Simulation summary

monoclinic Ni<sub>6</sub>PtCoSi<sub>8</sub> [Pm], at 2.5 GPa; PBEsol; lattice parameter a: 5.111 Å; lattice constant b: 3.352 Å; c: 11.21 Å; mass per unit volume: 7.186 g cm⁻³; average nearest-neighbor distance ⟨d<sub>NN</sub>⟩: 2.268 Å; minimum distance from Pt to its nearest neighbors: 2.357 Å
cubic BiLi<sub>3</sub>; r2SCAN; lattice parameter a: 6.682 Å; mass per unit volume: 5.116 g cm⁻³; average nearest-neighbor distance ⟨d<sub>NN</sub>⟩: 2.893 Å [experiment: a = 6.721 Å (cubic BiF3 type), density 5.03 g/cm³ (X-ray density)]
rock-salt SrS [Fm-3m], at 4.5 GPa; r2SCAN; lattice parameter a: 5.901 Å; mass per unit volume: 3.869 g cm⁻³; average nearest-neighbor distance ⟨d<sub>NN</sub>⟩: 2.950 Å; minimum distance from Sr to its nearest neighbors: 2.950 Å; largest Sr–ligand distance in the first coordination shell: 2.950 Å; ΔV/V: -7.066 % [experiment: SrS (Fm-3m) at ambient pressure: a = 6.02 Å (298 K); SrS (cubic, Fm-3m) at ambient pressure: density 3.7 g/cm³ (288 K)]
Li2Ca4ZnCd [R-3m], -1.5% biaxial strain in the (0001) plane; PBEsol; lattice parameter a: 5.251 Å; c: 26.41 Å; mass per unit volume: 2.780 g cm⁻³; average nearest-neighbor distance ⟨d<sub>NN</sub>⟩: 3.197 Å; minimum distance from Ca to its nearest neighbors: 3.180 Å; largest Ca–ligand distance in the first coordination shell: 3.745 Å
In4As3Sb [Cm]; PBEsol; lattice parameter a: 14.53 Å; lattice constant b: 4.384 Å; c: 7.598 Å; mass per unit volume: 5.615 g cm⁻³; average nearest-neighbor distance ⟨d<sub>NN</sub>⟩: 2.654 Å; angle between the a and c axes of the conventional cell: 100.1 degrees
orthorhombic ordered Ge<sub>0.0625</sub>Si<sub>0.9375</sub> [Amm2], +1% biaxial strain in the (010) plane; r2SCAN; lattice parameter a: 7.794 Å; lattice constant b: 7.677 Å; c: 11.00 Å; mass per unit volume: 2.491 g cm⁻³; average nearest-neighbor distance ⟨d<sub>NN</sub>⟩: 2.363 Å; minimum distance from Ge to its nearest neighbors: 2.399 Å
In3AlO6 [R3]; PBEsol; lattice parameter a: 5.337 Å; c: 14.07 Å; mass per unit volume: 6.710 g cm⁻³; average nearest-neighbor distance ⟨d<sub>NN</sub>⟩: 1.996 Å; minimum distance from Al to its nearest neighbors: 1.918 Å; largest Al–ligand distance in the first coordination shell: 1.981 Å
trigonal ordered Sn<sub>0.25</sub>Si<sub>0.25</sub>Ge<sub>0.5</sub> [P3m1], +1.2% uniaxial strain along [11-20]; PBE; lattice parameter a: 4.179 Å; c: 13.70 Å; mass per unit volume: 4.646 g cm⁻³; average nearest-neighbor distance ⟨d<sub>NN</sub>⟩: 2.511 Å; minimum distance from Ge to its nearest neighbors: 2.420 Å; largest Ge–ligand distance in the first coordination shell: 2.684 Å
NiCuIn [P3m1]; PBEsol; lattice parameter a: 2.939 Å; c: 11.69 Å; mass per unit volume: 9.000 g cm⁻³; average nearest-neighbor distance ⟨d<sub>NN</sub>⟩: 2.536 Å
monoclinic Mo<sub>2</sub>W<sub>2</sub>S<sub>5</sub>Se<sub>3</sub> [Pm], -2.4% uniaxial strain along [100]; PBE+D3(BJ); lattice parameter a: 5.401 Å; lattice constant b: 3.217 Å; c: 12.48 Å; mass per unit volume: 7.327 g cm⁻³; average nearest-neighbor distance ⟨d<sub>NN</sub>⟩: 2.416 Å; minimum distance from Mo to its nearest neighbors: 2.383 Å
hexagonal WHfN<sub>2</sub> [P-6m2]; LDA; lattice parameter a: 2.900 Å; c: 5.804 Å; mass per unit volume: 15.34 g cm⁻³; average nearest-neighbor distance ⟨d<sub>NN</sub>⟩: 2.175 Å; minimum distance from Hf to its nearest neighbors: 2.303 Å; largest Hf–ligand distance in the first coordination shell: 2.303 Å
monoclinic Ni<sub>2</sub>Pd<sub>2</sub>GeSi<sub>3</sub> [Pm]; PBE; lattice parameter a: 5.566 Å; lattice constant b: 3.381 Å; c: 5.988 Å; mass per unit volume: 7.178 g cm⁻³; average nearest-neighbor distance ⟨d<sub>NN</sub>⟩: 2.381 Å; angle between the a and c axes of the conventional cell: 90.22 degrees
rhombohedral NbTaLi<sub>2</sub>O<sub>6</sub> [R3]; PBE; lattice parameter a: 5.250 Å; c: 14.45 Å; mass per unit volume: 5.541 g cm⁻³; average nearest-neighbor distance ⟨d<sub>NN</sub>⟩: 1.960 Å; minimum distance from O to its nearest neighbors: 1.901 Å; largest O–ligand distance in the first coordination shell: 2.337 Å
orthorhombic CuInO [Cmme]; PBEsol; lattice parameter a: 5.944 Å; lattice constant b: 8.502 Å; c: 4.043 Å; mass per unit volume: 6.318 g cm⁻³; average nearest-neighbor distance ⟨d<sub>NN</sub>⟩: 1.992 Å; minimum distance from In to its nearest neighbors: 2.338 Å
orthorhombic GeSi<sub>11</sub> [C222]; r2SCAN; lattice parameter a: 2.648 Å; lattice constant b: 6.826 Å; c: 20.56 Å; mass per unit volume: 3.409 g cm⁻³; average nearest-neighbor distance ⟨d<sub>NN</sub>⟩: 2.495 Å
tetragonal Sn<sub>2</sub>SrCaO<sub>6</sub> [P4/mmm], at 8 GPa; PBEsol; lattice parameter a: 5.634 Å; c: 3.982 Å; mass per unit volume: 6.059 g cm⁻³; average nearest-neighbor distance ⟨d<sub>NN</sub>⟩: 2.155 Å; minimum distance from Sn to its nearest neighbors: 1.991 Å; largest Sn–ligand distance in the first coordination shell: 1.992 Å
GeSi2N4 [Pm], -1.5% biaxial strain in the (100) plane; PBE; lattice parameter a: 7.826 Å; lattice constant b: 2.942 Å; c: 7.702 Å; mass per unit volume: 3.958 g cm⁻³; average nearest-neighbor distance ⟨d<sub>NN</sub>⟩: 1.750 Å; minimum distance from Ge to its nearest neighbors: 1.812 Å
rhombohedral Bi<sub>2</sub>Sb<sub>2</sub>SeTe<sub>5</sub> [R3m]; PBE+D3(BJ); lattice parameter a: 4.285 Å; c: 59.56 Å; mass per unit volume: 7.250 g cm⁻³; average nearest-neighbor distance ⟨d<sub>NN</sub>⟩: 3.040 Å
CsCl-type PtSc; PBE; lattice parameter a: 3.302 Å; mass per unit volume: 11.07 g cm⁻³; average nearest-neighbor distance ⟨d<sub>NN</sub>⟩: 2.859 Å [experiment: a = 3.268 Å (diffraction)]
cubic ordered Al<sub>0.75</sub>Ga<sub>0.25</sub>P [P-43m], +0.8% biaxial strain in the (111) plane; PBE; lattice parameter a: 5.528 Å; mass per unit volume: 2.699 g cm⁻³; average nearest-neighbor distance ⟨d<sub>NN</sub>⟩: 2.385 Å; minimum distance from P to its nearest neighbors: 2.383 Å; largest P–ligand distance in the first coordination shell: 2.404 Å; relative change in the (111) interplanar spacing: -0.353 %
PtNi3Ge4 [Pm]; PBE; lattice parameter a: 5.467 Å; lattice constant b: 3.565 Å; c: 5.976 Å; mass per unit volume: 9.435 g cm⁻³; average nearest-neighbor distance ⟨d<sub>NN</sub>⟩: 2.394 Å; angle between the a and c axes of the conventional cell: 90.14 degrees
InGaS2 [P-6m2], -1% biaxial strain in the (0001) plane; PBE+D3(BJ); lattice parameter a: 3.696 Å; c: 15.92 Å; mass per unit volume: 4.385 g cm⁻³; average nearest-neighbor distance ⟨d<sub>NN</sub>⟩: 2.436 Å; minimum distance from In to its nearest neighbors: 2.492 Å; largest In–ligand distance in the first coordination shell: 2.776 Å
cubic Al<sub>3</sub>BSb<sub>4</sub> [P-43m]; PBE; lattice parameter a: 5.996 Å; mass per unit volume: 4.458 g cm⁻³; average nearest-neighbor distance ⟨d<sub>NN</sub>⟩: 2.489 Å; minimum distance from Sb to its nearest neighbors: 2.376 Å; largest Sb–ligand distance in the first coordination shell: 2.678 Å
NiAs-type NiTe [P6<sub>3</sub>/mmc], -1% uniaxial strain along [0001]; PBEsol; lattice parameter a: 3.984 Å; c: 5.129 Å; mass per unit volume: 8.777 g cm⁻³; average nearest-neighbor distance ⟨d<sub>NN</sub>⟩: 2.599 Å; minimum distance from Te to its nearest neighbors: 2.633 Å; largest Te–ligand distance in the first coordination shell: 2.633 Å [experiment: unstrained NiTe (NiAs type, P63/mmc): density 8.5 g/cm³ (X-ray density, X-ray powder diffraction); unstrained NiTe (imgreite, P63/mmc): a = 3.96, c = 5.38 Å (synthetic)]